niobium tungsten sulfide NbW₂S₆, ultrathin sheet
functional: r2SCAN meta-GGA
density of states within about 0.4 eV of the Fermi level: 0.297 states/eV per atom

TiWC2 (R-3m)
functional: r2SCAN+rVV10
density of states within about 0.2 eV of the Fermi level: 0.280 states/eV per atom
mean Fermi velocity: 6.482 10⁵ m/s

rhombohedral Al₂AsSb(112̄0) surface (R3m), 6.3 Å thick film
functional: r2SCAN meta-GGA
surface energy: 0.73 J/m2

orthorhombic hafnium zirconium nitride Hf₃ZrN₄ (Pmmm)
functional: DFT (PBEsol)
density of states within about 0.4 eV of the Fermi level: 0.296 states/eV per atom
shear modulus (Hill average): 172.7 GPa
Young's modulus (Hill average): 431.3 GPa
Poisson's ratio (Hill average): 0.249

Zn5S3Se2 (R3m), (11-20) surface, 3.9 Å film
functional: PBE+D3
remark: doubtful: it includes the strain energy of another functional's geometry
surface energy: 0.58 J/m2

orthorhombic thallium indium sulfide TlInS₂ (I222)
functional: DFT (PBEsol)
energy of formation: -0.33 eV/atom

monoclinic Sn₂HfGeSi₂N₈ (Pm)
functional: MACE-MPA-0 (machine-learned potential)
remark: doubtful: the cell and its end members may not have kept one structure
energy of mixing from Sn3GeSi2N8 and Hf3GeSi2N8 in the Pm structure: 6.654 meV/atom

Hf4TiC5 (C2/m), (100) surface, 13.9 Å film
functional: PET-MAD-S 1.6 (machine-learned potential)
surface energy: 4.23 J/m2

InTe (Fm-3m), (110) surface, 8.7 Å film
functional: MACE-MPA-0 (machine-learned potential)
surface energy: 0.18 J/m2

NiAl7 (I4/mmm), Ga substituting for Al (next to 12 Al), 14.3% Ga
functional: DFT (PBEsol)
density of states within about 0.4 eV of the Fermi level: 0.349 states/eV per atom

monoclinic GaInNSb (Cm), ultrathin sheet, thickness 1 layer
functional: rVV10
remark: doubtful
work function: 4.61 eV

CsRbPdCl6 (F-43m), neutral Cl vacancy, 36-atom cell
functional: DFT-LDA
largest spin moment on one atom: 0.455 μB

monoclinic hafnium zirconium nitride HfZr₅N₆(010) surface (C2/m), 14.5 Å thick film
functional: DFT (PBEsol)
work function: 2.86 eV

monoclinic WZnSr₂O₆
functional: DFT (PBEsol)
volume: 12.4 Å³/atom
observed: volume = 12.52 Å³/atom (diffraction)

AlB2-type CaGa2 (P6/mmm), (11-20) surface, 6.5 Å film
functional: DFT (PBE)
surface energy: 0.94 J/m2

monoclinic SnSi₅Ge₅C (Pm)
functional: PET-MAD-S 1.6 (machine-learned potential)
shear modulus (Hill average): 47.87 GPa
Young's modulus (Hill average): 120.1 GPa
highest zone-centre vibration of the computed cell: 608.6 cm⁻¹
energy of mixing from SnSi5Ge6 and SnSi5C6 in the Pm structure: 198.9 meV/atom